Computed values

DFT-PBEsol gives Tl<sub>2</sub>Ga<sub>2</sub>SeTe<sub>3</sub> (Fmm2, No. 42) a density of 7.381 g/cm³, a mean distance to the nearest neighbour of 2.749 Å, a lattice constant a of 6.660 Å, a lattice constant b of 11.61 Å, a lattice constant c of 11.76 Å and a mean distance from the Tl site to its 10 nearest neighbours of 3.455 Å.
DFT-PBEsol gives In<sub>4</sub>P<sub>2</sub>AsSb (P-4m2, No. 115) ((001) in-plane biaxial strain of +1.5%) a lattice constant a of 4.373 Å, a lattice constant c of 11.98 Å, a density of 5.204 g/cm³, a mean distance to the nearest neighbour of 2.623 Å, a shortest distance from As to its first shell of neighbours of 2.645 Å and a longest distance from As to its first shell of neighbours of 2.645 Å.
DFT-PBEsol predicts that Cd<sub>3</sub>SeTe<sub>2</sub> (C2, No. 5) ((001) in-plane biaxial strain of +1.5%) has a volume of 28.8 Å³ per atom.
DFT-PBEsol gives FeCoNi (I4mm, No. 107) (ε<sub>biax</sub> = +2% in the (100) plane, all other strains zero) a net moment of 1.67 μB per atom. Experiment gives unstrained Fe0.333Co0.333Ni0.333 (alloy, Fm-3m) a saturation moment per atom of 1.702 μB (5 K, SQUID magnetometry).
Stillinger-Weber (force field) gives Zn5S4Te (R3m) a shear modulus (Hill average) of 34.93 GPa, a Young's modulus (Hill average) of 94.45 GPa, an elastic constant C11 of 185.9 GPa, an elastic constant C12 of 93.67 GPa, an elastic constant C13 of 72.27 GPa and an elastic constant C33 of 130.9 GPa.
DFT-r2SCAN predicts that a sheet of WSSe (remark: doubtful: it includes the strain energy of another functional's geometry) has an energy of formation of -0.75 eV per atom.
DFT-r2SCAN gives ReTiMo2Te8 (Pmm2) (+1.12% shear strain between [100] and [010]) a calculated band gap of 0.00 eV.
rev-vdW-DF2 gives Ti<sub>2</sub>CTe<sub>2</sub> (I4/mmm, No. 139) (fixed Hf<sub>2</sub>CTe<sub>2</sub> cell) a net moment of 0.05 μB per atom.
HSE06@PBE gives Pb<sub>2</sub>Bi<sub>2</sub>Se<sub>5</sub> (P-3m1, No. 164) (ε<sub>biax</sub> = +2% in the (0001) plane, all other strains zero) a calculated smallest direct gap of 0.874 eV.
PBEsol0 gives WMoSe<sub>4</sub> (P-6m2, No. 187) a calculated smallest direct gap of 2.518 eV. When WMoSe4 (alloy, P63/mmc) is measured, the smallest direct gap is 1.56 eV (optical absorption at room temperature).
DFT-PBE predicts that CuCo<sub>3</sub> (R-3m, No. 166) has a spin polarisation near the Fermi level of -68.46 %, a largest spin moment on one atom of 1.668 μB, a Drude plasma energy (mean over directions) of 6.203 eV, a Drude plasma energy (in the basal plane) of 6.488 eV, a Drude plasma energy (along c) of 5.589 eV and a resistivity times mean free path, ρλ (mean over directions) of 6.528 10⁻¹⁶ Ω m².
DFT-r2SCAN predicts that SnGe (P6<sub>3</sub>/mmc, No. 194) has a density of states within about 0.2 eV of the Fermi level of 0.496 states/eV per atom and a mean Fermi velocity of 10.17 10⁵ m/s.
DFT-r2SCAN gives cubic CaHfO<sub>3</sub> a mean electron mass of 0.51 electron masses.
DFT-PBEsol gives As<sub>3</sub>Sb (Pm, No. 6) (+1.6% [001] uniaxial strain) an energy relative to the unstrained cell of 2.009 meV/atom and a uniaxial stress, positive in tension of 1.701 GPa.
PET-OMat-S (machine-learned potential) predicts that Hg<sub>4</sub>Zn<sub>4</sub>S<sub>7</sub>Se (P3m1, No. 156) (-4.5% [0001] uniaxial strain) has an energy relative to the unstrained cell of 12.87 meV/atom and a uniaxial stress, positive in tension of -3.674 GPa.
DFT-PBE predicts that PdCu3 (Pm-3m) (on the lattice of AuCu3) (remark: doubtful) has a density of states at the Fermi level of 0.453 states/eV per atom and a mean Fermi velocity of 6.102 10⁵ m/s.
HSEsol gives a nanosheet of TiSnS<sub>4</sub> (strained +4.8% along both in-plane axes) an ionization potential of 7.17 eV.
MACE-MPA-0 (machine-learned potential) predicts that Pd2RuPtGe4 (Pm) has a bulk modulus of 133 GPa.
DFT-HSE06 predicts that CdHgSe<sub>2</sub> (P3m1, No. 156) ((11-20) in-plane biaxial strain of -4.5%) (remark: doubtful: the step to a band edge, which was taken from another method's bands, may not hold here) has a calculated smallest direct gap of 0.385 eV.
DFT-PBEsol predicts that Fe<sub>4</sub>PtNi<sub>5</sub> (P2/m, No. 10) ((100) in-plane biaxial strain of -3%) has a lattice constant a of 6.237 Å, a lattice constant b of 2.462 Å, a lattice constant c of 7.318 Å, a density of 10.87 g/cm³, a mean distance to the nearest neighbour of 2.417 Å and a shortest distance from Ni to its first shell of neighbours of 2.385 Å.
DFT-PBE predicts that Rb<sub>3</sub>Cl<sub>2</sub>Br (P-6m2, No. 187) (-2.4% [0001] uniaxial strain) has a mean transverse strain of 0.656 %.
DFT-PBEsol gives rhombohedral BaTiO<sub>3</sub> a bulk modulus of 124 GPa. As measured, it has a bulk modulus of 124 GPa (rhombohedral perovskite, 175 K, high-pressure neutron powder diffraction).
PET-OMat-S (machine-learned potential) predicts that Mn<sub>2</sub>Fe<sub>2</sub>PtNi<sub>5</sub> (P4mm, No. 99) has a volume of 12.1 Å³ per atom.
DFT-PBE predicts that PbMgSe<sub>2</sub> (P3m1, No. 156) has a volume of 33.0 Å³ per atom.